1. GaP, (0001)-oriented slab, roughly 13 Å in thickness, outermost Ga sites occupied by B: revPBE density of electronic states g(E) within roughly 0.2 eV on either side of the Fermi level 0.443 states/eV per atom
2. ordered Hf0.5Ti0.5Si in Pmn2_1, (100) facet, slab thickness = 3.7 Å: PW91 density of electronic states g(E) within roughly 0.2 eV on either side of the Fermi level 0.721 states/eV per atom
3. delta-HfN, (001) facet, slab thickness = 6.8 Å: revPBE density of electronic states g(E) within roughly 0.2 eV on either side of the Fermi level 0.338 states/eV per atom
4. AuS, (10-10) film, about 10 Å thick, with O for the outermost S: PBEsol density of electronic states g(E) within roughly 0.2 eV on either side of the Fermi level 0.327 states/eV per atom
5. WSiC2 in P6_3mc: PBEsol density of electronic states g(E) within roughly 0.2 eV on either side of the Fermi level 0.458 states/eV per atom
6. ZrHf2Se3Te3 in Cm: PBE+D3(BJ) density of electronic states g(E) within roughly 0.2 eV on either side of the Fermi level 0.216 states/eV per atom
7. NiPt in R-3m: PBE density of electronic states g(E) within roughly 0.2 eV on either side of the Fermi level 1.471 states/eV per atom, average Fermi velocity 3.256 10⁵ m/s, spin polarization around the Fermi energy -66.07 %, largest single-site spin moment (m_max) 0.778 μ_B [experiment: Ni0.5Pt0.5 (alloy, Fm-3m): ordered moment = 0.28 μB (for Ni, magnetic diffuse neutron scattering)]
8. Si4C in I-4m2, (100) facet, slab thickness = 7.0 Å: LDA density of electronic states g(E) within roughly 0.2 eV on either side of the Fermi level 0.190 states/eV per atom
9. Sn4Ge3 in C2/m, (001) surface, 12.1 Å film: SCAN density of electronic states g(E) within roughly 0.2 eV on either side of the Fermi level 0.408 states/eV per atom
10. Hf2CN in Pmmn, (010) facet, slab thickness = 9.2 Å: PBE density of electronic states g(E) within roughly 0.2 eV on either side of the Fermi level 0.147 states/eV per atom
11. Ta2PdS3Se3 in Cm, two-dimensional structure, 1-layer: LDA density of electronic states g(E) within roughly 0.2 eV on either side of the Fermi level 0.148 states/eV per atom
12. Pd, (001) facet, slab thickness = 9.8 Å: LDA density of electronic states g(E) within roughly 0.2 eV on either side of the Fermi level 2.151 states/eV per atom